DFT results

## elpasolite-type K$_{2}$LiFeF$_{6}$ (space group Fm$\bar{3}$m)
DD-r2SCANH results
calculated largest energy gap near the Fermi level: 9.387 eV
calculated electronic gap between occupied and empty levels: 9.387 eV
max. atomic spin moment m$_{s}$: 4.398 Bohr magnetons

## orthorhombic K$_{3}$InP$_{2}$ (space group Ibam)
rev-vdW-DF2 results
calculated largest energy gap near the Fermi level: 0.645 eV
calculated electronic gap between occupied and empty levels: 0.645 eV

## Ba2TiSnO6 (space group Fm-3m), neutral Ti interstitial, 40-atom cell
DFT-r2SCAN results
calculated largest energy gap near the Fermi level: 1.464 eV
calculated electronic gap between occupied and empty levels: 0.488 eV

## FeSi-type RuSi (space group P2$_{1}$3), lithium on the ruthenium site (Li$_{Ru}$), 1 of 16 replaced
DFT-HSE06 results
calculated largest energy gap near the Fermi level: 0.588 eV
calculated electronic gap between occupied and empty levels: 0.000 eV
measured: undoped RuSi (P213): band gap = 0.26 eV (electrical transport)

## orthorhombic Ag$_{3}$AsS$_{4}$ (space group Pmn2$_{1}$)
DFT-HSE06 results
remark: doubtful
calculated largest energy gap near the Fermi level: 1.602 eV

## MgCd3Se3Te (space group P3m1), As substituting for Se (site 3 of 3), 1 in 12
DFT-r2SCAN results
calculated largest energy gap near the Fermi level: 1.102 eV
calculated electronic gap between occupied and empty levels: 0.000 eV

## ilmenite-type ZnTiO$_{3}$, rhenium on the titanium site (Re$_{Ti}$), 1 of 8 replaced
DFT-HSE06 results
calculated largest energy gap near the Fermi level: 2.601 eV
calculated electronic gap between occupied and empty levels: 2.601 eV
total magnetization of the cell: 3 Bohr magnetons
measured: undoped ZnTiO3 (R-3): band gap = 3.06 eV

## cubic Sr$_{4}$As$_{2}$Te (space group Fd$\bar{3}$m), barium on the strontium site (Ba$_{Sr}$), 3.12% Ba doping
DFT-HSE06 results
calculated largest energy gap near the Fermi level: 1.861 eV
calculated electronic gap between occupied and empty levels: 1.861 eV

## Pb4SnSTe4 (space group C2/m)
DFT-r2SCAN results
calculated largest energy gap near the Fermi level: 0.653 eV
calculated electronic gap between occupied and empty levels: 0.653 eV

## MgGeP2 (space group I-42d), Si substituting for Ge, 1 in 10
DFT-HSE06 results
calculated largest energy gap near the Fermi level: 2.117 eV
calculated electronic gap between occupied and empty levels: 2.117 eV
measured: undoped MgGeP2 (sphalerite, F-43m): band gap = 2.0 eV

## trigonal GaBPSb (space group P3m1), neutral antisite antimony on the boron sublattice (Sb$_{B}$), supercell of 36 atoms
DD-RSH-CAM results
remark: doubtful
calculated largest energy gap near the Fermi level: 0.370 eV
calculated electronic gap between occupied and empty levels: 0.370 eV

## trigonal BaSr$_{2}$Ti$_{3}$O$_{9}$ (space group P$\bar{3}$m1), zirconium on the titanium site (Zr$_{Ti}$) (site 1 of 2), 1 of 6 replaced
DFT-r2SCAN results
calculated largest energy gap near the Fermi level: 2.350 eV
calculated electronic gap between occupied and empty levels: 2.350 eV

## rutile (TiO$_{2}$), lanthanum on the titanium site (La$_{Ti}$), 12.5% La doping
r2SCAN+rVV10 results
calculated largest energy gap near the Fermi level: 2.477 eV
calculated electronic gap between occupied and empty levels: 0.000 eV
measured: undoped TiO2 (rutile, P42/mnm): band gap = 3.03 eV (direct forbidden)

## chalcopyrite CuBS$_{2}$, rhodium on the copper site (Rh$_{Cu}$), 1 of 8 replaced
DD-r2SCANH results
remark: doubtful
calculated largest energy gap near the Fermi level: 1.128 eV
measured: CuBS2 (I-42d): optical gap = 3.61 eV (at an unstated temperature, by diffuse reflectance, on a powder)

## Cd2SeTe (space group I-42d)
DFT-HSE06 results
calculated largest energy gap near the Fermi level: 1.417 eV
calculated electronic gap between occupied and empty levels: 1.417 eV

## cuprite Cu$_{2}$O, molybdenum on the copper site (Mo$_{Cu}$), 1 of 32 replaced
DFT-HSE06 results
remark: doubtful: the run may have ended in a false, metastable or unconverged electronic or spin state
calculated largest energy gap near the Fermi level: 0.895 eV
calculated electronic gap between occupied and empty levels: 0.895 eV
total magnetization of the cell: 1 Bohr magnetons
max. atomic spin moment m$_{s}$: 0.228 Bohr magnetons
measured: undoped Cu2O (Pn-3m): band gap = 2.1 eV (298 K)

## monoclinic Al$_{4}$TiO$_{8}$ (space group C2/m), germanium on the aluminum site (Ge$_{Al}$) (4-fold site), 1 of 12 replaced
r2SCAN+rVV10 results
calculated largest energy gap near the Fermi level: 2.763 eV
calculated electronic gap between occupied and empty levels: 0.547 eV

## tetragonal CsRbNa$_{2}$S$_{2}$ (space group P4mm), neutral vacancy on the sodium sublattice (V$_{Na}$), supercell of 48 atoms
DFT-HSE06 results
remark: doubtful: the k-mesh, or the interpolation on it, may be too coarse
calculated largest energy gap near the Fermi level: 3.166 eV

## Ca3Gd4O9 (space group R3), Bi substituting for Ca (site 3 of 3), 1 in 6
DFT-HSE06 results
calculated largest energy gap near the Fermi level: 1.779 eV
calculated electronic gap between occupied and empty levels: 1.656 eV
total magnetization of the cell: 57 Bohr magnetons
max. atomic spin moment m$_{s}$: 6.925 Bohr magnetons

## WMoS$_{3}$Se, 2D sheet
DFT-HSE06 results
calculated largest energy gap near the Fermi level: 2.223 eV
calculated electronic gap between occupied and empty levels: 2.223 eV

## tetragonal Bi$_{2}$OS$_{2}$ (space group P4/nmm), antimony on the bismuth site (Sb$_{Bi}$) (4-fold site), 12.5% Sb doping
HSE06+D3 results
remark: doubtful: differences from other cells or methods may come from unequal k-meshes, smearings or other settings
calculated largest energy gap near the Fermi level: 1.344 eV
calculated electronic gap between occupied and empty levels: 1.344 eV
measured: undoped Bi2OS2 (tetragonal layered, CeOBiS2 type, P4/nmm): band gap = 0.99 eV (powder, diffuse reflectance)

## orthorhombic GaTaO$_{4}$ (space group Pnc2), neutral antisite tantalum on the gallium sublattice (Ta$_{Ga}$), supercell of 24 atoms
DFT-r2SCAN results
calculated largest energy gap near the Fermi level: 2.874 eV
calculated electronic gap between occupied and empty levels: 0.677 eV
measured: undoped GaTaO4 (P2/c): band gap = 4.61 eV (powder, diffuse reflectance)

## monoclinic NaLi$_{2}$H$_{3}$N$_{2}$ (space group Pm), carbon on the nitrogen site (C$_{N}$) (4-fold site), 1 of 8 replaced
TASK results
remark: doubtful
calculated largest energy gap near the Fermi level: 1.713 eV

## Ba3SSe2 (space group C2/c)
DFT-HSE06 results
calculated largest energy gap near the Fermi level: 2.900 eV
calculated electronic gap between occupied and empty levels: 2.900 eV

## trigonal Ba$_{3}$OS$_{2}$ (space group P$\bar{3}$m1), neutral oxygen self-interstitial (O$_{i}$), supercell of 24 atoms
DFT-PBEsol results
calculated largest energy gap near the Fermi level: 1.809 eV
calculated electronic gap between occupied and empty levels: 1.809 eV

## monoclinic InGa$_{3}$Al$_{4}$As$_{8}$ (space group C2), neutral vacancy on the aluminum sublattice (V$_{Al}$) (site 1 of 3), supercell of 32 atoms
DFT-HSE06 results
calculated largest energy gap near the Fermi level: 0.964 eV
calculated electronic gap between occupied and empty levels: 0.000 eV

## orthorhombic SeO$_{2}$ (space group Pmc2$_{1}$), aluminum on the selenium site (Al$_{Se}$) (site 2 of 2), 1 of 8 replaced
CAM-B3LYP results
remark: doubtful
calculated largest energy gap near the Fermi level: 6.520 eV

## monoclinic TiSn$_{3}$S$_{4}$Se$_{4}$ (space group C2)
DFT-HSE06 results
calculated largest energy gap near the Fermi level: 0.891 eV
calculated electronic gap between occupied and empty levels: 0.891 eV

## triclinic BiSe$_{2}$ (space group P$\bar{1}$)
r2SCAN+D3(BJ) results
calculated largest energy gap near the Fermi level: 0.645 eV
calculated electronic gap between occupied and empty levels: 0.645 eV

## rhombohedral Al$_{6}$BAs$_{7}$ (space group R3m), gallium on the aluminum site (Ga$_{Al}$) (site 2 of 6), 1 of 24 replaced
RS-DDH results
calculated largest energy gap near the Fermi level: 0.999 eV
calculated electronic gap between occupied and empty levels: 0.999 eV

## tetragonal V$_{2}$SiO$_{5}$ (space group I4$_{1}$/amd)
HISS results
calculated largest energy gap near the Fermi level: 3.660 eV
calculated electronic gap between occupied and empty levels: 3.660 eV
max. atomic spin moment m$_{s}$: 1.686 Bohr magnetons

## cubic MgHg$_{3}$S$_{4}$ (space group P$\bar{4}$3m)
DFT-PBEsol results
calculated largest energy gap near the Fermi level: 0.366 eV
calculated electronic gap between occupied and empty levels: 0.366 eV